Calculated properties

Crystal  Space group  System  Functional  Remark  Result  expt.
WAs2  C2/m  Cl substituting for As (8-fold site), 1 in 24  PET-MAD-S 1.6 (machine-learned potential)  -  substitutional energy 1.32 eV  -
Ta3Zn2N  P4132  (001) surface, 5.2 Å film  r2SCAN+rVV10  -  surface energy σ 3.13 J m⁻²  -
TiCrC  R3m  (11-20) face, 5.9 Å thick film  r²SCAN  -  mean density of states in a window of roughly ±0.2 eV centred on E_F 0.682 states/eV per atom  -
ScPb2BiO6  P21/c  -  GGA-PBEsol  -  bulk modulus B_0 142 GPa  -
Ga4AlPSb4  Imm2  (100) face, 4.2 Å thick film  HSE  -  IP 5.15 eV  -
ordered In0.2Ga0.8Sb  I-4  (100) face, 9.8 Å thick film  HSE  -  mean nearest-neighbor separation 2.722 Å; geometric slab thickness excluding atomic radii 8.797 Å; minimum distance between any two atoms 2.633 Å  -
Zr4ZnN3  P63/mmc  -  HSE  -  mean density of states in a window of roughly ±0.4 eV centred on E_F 0.314 states/eV per atom  -
Zr2VAl3  R-3m  Ge_Al, 1 in every 12 substituted  LDA  doubtful: it includes the strain energy of another functional's geometry  substitutional energy -0.45 eV  -
B2 RuAl  Pm-3m  Hf substituting for Al, 1 in 16  HSE  -  mean density of states in a window of roughly ±0.4 eV centred on E_F 0.600 states/eV per atom  -
InGaSe3  C2/m  ultrathin sheet, number of layers: 1  r²SCAN  -  electron affinity 4.81 eV  -
Sr3AlO  Pm-3m  -  MACE-MPA-0 (machine-learned potential)  -  average volume per atom 27.7 Å³/atom  -
1T-HfTe2  P-3m1  Pb substituting for Hf, 1 in 9  HSE06+D3(BJ)  -  mean density of states in a window of roughly ±0.4 eV centred on E_F 0.253 states/eV per atom  -
SrLa5In4  P4/mmm  (110) surface, 5.5 Å film  r²SCAN  -  surface energy σ 0.69 J m⁻²  -
ScAsTe  Pnma  (010) surface, 3.9 Å film  LDA  doubtful: it includes the strain energy of another functional's geometry  surface energy σ 0.89 J m⁻²  -
4H-SiC  -  Se_Si (site 2 of 2), 1 in every 16 substituted  HSE  -  calculated largest eigenvalue gap in the neighborhood of the Fermi level 1.160 eV; calculated E_LUMO − E_HOMO 0.000 eV  undoped SiC (4H, P63mc): band gap = 3.3 eV (approximate)
Co3Ga3Ge  R-3m  neutral V_Ge, 28-atom supercell  GGA-PBEsol  -  mean density of states in a window of roughly ±0.4 eV centred on E_F 0.580 states/eV per atom; spin polarization around the Fermi energy 2.24 %; net spin magnetisation per cell 3.519 μ_B; largest atomic spin magnetic moment 0.317 μ_B  -
BaZnGe  P63/mmc  (11-20) face, 8.8 Å thick film  GGA-PBEsol  -  surface energy σ 0.79 J m⁻²  -
ordered HfS1.6Se0.4  -  neutral Se_S (site 2 of 4) in a sheet, 30-atom supercell  r²SCAN  -  electron affinity 5.02 eV  -
Ba5RhAu2  Pbam  -  HSE  -  mean density of states in a window of roughly ±0.4 eV centred on E_F 0.575 states/eV per atom  -
TaW3S4Se4  Pmm2  neutral Se-on-S antisite (next to 1 Ta and 2 W), 24-atom cell  rev-vdW-DF2  -  mean density of states in a window of roughly ±0.4 eV centred on E_F 0.321 states/eV per atom  -
BaZn2Sb2  P-3m1  (11-20) surface, 9.1 Å film  r2SCAN+SOC  -  surface energy σ 0.41 J m⁻²  -
NaHf2N3  P-3m1  Sr_Na, 1 in every 4 substituted  GGA-PBEsol  -  substitutional energy -0.81 eV  -
Ti2CF2  -  neutral V_Ti in a sheet, 45-atom supercell  r²SCAN  -  mean density of states in a window of roughly ±0.4 eV centred on E_F 0.304 states/eV per atom  -
Si5CGe4  Cm  (010) face, 7.5 Å thick film  r²SCAN  -  electron affinity 4.52 eV  -
Cu2GaAlO4  Imm2  Pb_Cu (site 2 of 3), 1 in every 8 substituted  HSE  doubtful  calculated largest eigenvalue gap in the neighborhood of the Fermi level 0.822 eV  undoped CuAl0.5Ga0.5O2 (alloy, R-3m): band gap = 2.84 eV (optical absorption)
W2Ru5Co  Amm2  neutral V_Co, 32-atom supercell  GGA-PBEsol  -  mean density of states in a window of roughly ±0.4 eV centred on E_F 0.905 states/eV per atom  -
hexagonal YH3O3  -  -  SCAN  -  calculated electronic band gap 4.29 eV  -
AsNbO4  P-1  neutral Cu_i, 36-atom supercell  rVV10  -  net spin magnetisation per cell 0.962 μ_B; largest atomic spin magnetic moment 0.147 μ_B  -
FeCo3Ge  Cmcm  (001) face, 7.9 Å thick film  r2SCAN+rVV10  doubtful: it includes the strain energy of another functional's geometry  surface energy σ 2.33 J m⁻²  -
FeAl3Si2  I4cm  -  r²SCAN  -  mean density of states in a window of roughly ±0.4 eV centred on E_F 0.225 states/eV per atom  -
MgZn3Se2TeS  Cm  -  rev-vdW-DF2  doubtful: it includes the strain energy of another functional's geometry  mixing energy relative to MgZn3Se2Te2 and MgZn3Se2S2 in the Cmm2 structure 15.14 meV/atom  -
Hf3FeN  Cmcm  Ga substituting for Fe, 1 in 6  SCAN+rVV10  doubtful: it includes the strain energy of another functional's geometry  substitutional energy -0.72 eV  -